Eu$_{2}$O$_{2}$Se (P$\bar{3}$m1, #164), +3% uniaxial strain along [11-20] | PBEsol | cell parameter a: 3.861 Å | unit cell dimension c: 6.894 Å | ρ: 7.581 g/cm3 | average nearest-neighbor distance: 2.438 Å | shortest center-to-vertex distance in the Se coordination polyhedron: 2.997 Å | distance from Se to its farthest first-shell neighbor: 3.037 Å; vs experiment: unstrained Eu2O2Se (P-3m1): a = 3.902 Å (single crystal, 100 K, single-crystal X-ray diffraction)